We ran WC on B2 ZrRu (Pm-3m) (at 2 GPa) and found that its atomic volume is 16.8 Å³ per atom. Measurements on ZrRu (Pm-3m) at ambient pressure find a volume of 17.16 Å³/atom (diffraction).
When NaCuSe (No. 129) is calculated with PBEsol, the unit cell dimension a is 4.028 Å, the c is 6.810 Å, the density ρ is 4.975 g cm⁻³ and the average distance from each atom to its closest neighbor is 2.661 Å. In the lab, it shows a = 4.1, c = 6.82 Å (diffraction).
We ran LDA on Zn4Ta2O9 (No. 165) (+3% biaxial strain in the (10-10) plane) and found that its computed Eg (direct) is 3.063 eV.
When SiC (No. 187) is calculated with revPBE, the electronic DOS in a window of about ±0.2 eV centered on the Fermi energy is 0.284 states/eV per atom and the mean Fermi speed is 10.81 10⁵ m/s.
When Ga2Al2BP5 (No. 160) (-4.5% uniaxial strain along [11-20], other dimensions held) is calculated with PBE, the hole effective mass (harmonic mean over directions) is 0.297 mₑ, the elastic strain energy is 20.31 meV per atom and the longitudinal stress in uniaxial tension (+) or compression (−) is -7.870 GPa.
We ran PBE on Hf4NbN5 (No. 139) (-1.2% biaxial strain in the (100) plane) and found that its elastic strain energy is 5.337 meV per atom and its mean in-plane stress σ∥ (positive = tensile) is -6.161 GPa.
We ran PBE on SmCoGe (No. 62) and found that its atomic volume is 18.2 Å³ per atom.
We ran HSE06@PBE on GaBP2 (No. 160) and found that its computed Eg (direct) is 2.103 eV.
When ZrPtS2Se2 (No. 164) is calculated with rev-vdW-DF2, the formation energy per atom is -1.03 eV/atom.
We ran PBEsol on GaNbO4 (No. 14) (on the lattice of AlNbO4) and found that its computed bandgap is 1.89 eV.
We ran PBE on B6P (No. 166) (remark: doubtful) and found that its hole effective mass (harmonic mean over directions) is 0.716 mₑ.
We ran PBE on Ni2Cu2Al (No. 139) and found that its density ρ is 7.654 g cm⁻³, its average distance from each atom to its closest neighbor is 2.468 Å, its unit cell dimension a is 2.841 Å, its c is 14.60 Å and its ⟨d⟩ from the Ni site to its 8 NNs is 2.484 Å.
When Pt8GeSi7 (Cm) (-0.5% biaxial strain in the (010) plane) is calculated with LAK, the electronic DOS in a window of about ±0.4 eV centered on the Fermi energy is 0.240 states/eV per atom.
We ran PBEsol on AuCrTe2 (No. 164) and found that its density ρ is 9.221 g cm⁻³, its average distance from each atom to its closest neighbor is 2.798 Å, its unit cell dimension a is 4.271 Å, its c is 5.748 Å and its ⟨d⟩ from the Au site to its 8 NNs is 2.925 Å.
We ran PET-MAD-S 1.6+D3(BJ) (machine-learned potential) on Ba2ZrTiO6 (No. 38) (+2% biaxial strain in the (100) plane) and found that its elastic strain energy is 7.667 meV per atom and its mean in-plane stress σ∥ (positive = tensile) is 4.173 GPa.
We ran rSCAN on InH2F (No. 123) (-0.5% biaxial strain in the (001) plane) and found that its electronic DOS in a window of about ±0.2 eV centered on the Fermi energy is 0.058 states/eV per atom.
When CuGaSn (No. 107) is calculated with PET-OMat-S (machine-learned potential), the atomic volume is 18.9 Å³ per atom.
When Hg4Zn4S5Se3 (No. 8) (+1% uniaxial strain along [100]) is calculated with MACE-MPA-0 (machine-learned potential), the atomic volume is 24.9 Å³ per atom.
When NbVO5 (No. 8) (-1.2% biaxial strain in the (001) plane) is calculated with PBE (remark: doubtful), the hole effective mass (harmonic mean over directions) is 2.282 mₑ.
We ran PBE on blue gold (AuIn2) and found that its atomic volume is 25.2 Å³ per atom. In experiments on it, the volume is 22.91 Å³/atom (diffraction).
We ran PBE on Ba2TiSnO6 (P4mm) (+2% biaxial strain in the (001) plane, other dimensions held) (remark: doubtful) and found that its elastic strain energy is 10.81 meV per atom.
When Co3PtSi4 (No. 146) (+2.25% shear strain between [11-20] and [0001]) is calculated with PBEsol, the computed bandgap is 0.00 eV.
When Ti2TaAl5 (Pmm2) is calculated with PET-OMAD-S (machine-learned potential), the atomic volume is 15.7 Å³ per atom.
We ran WC on Hf3Nb5N8 (No. 25) and found that its electronic DOS in a window of about ±0.4 eV centered on the Fermi energy is 0.304 states/eV per atom.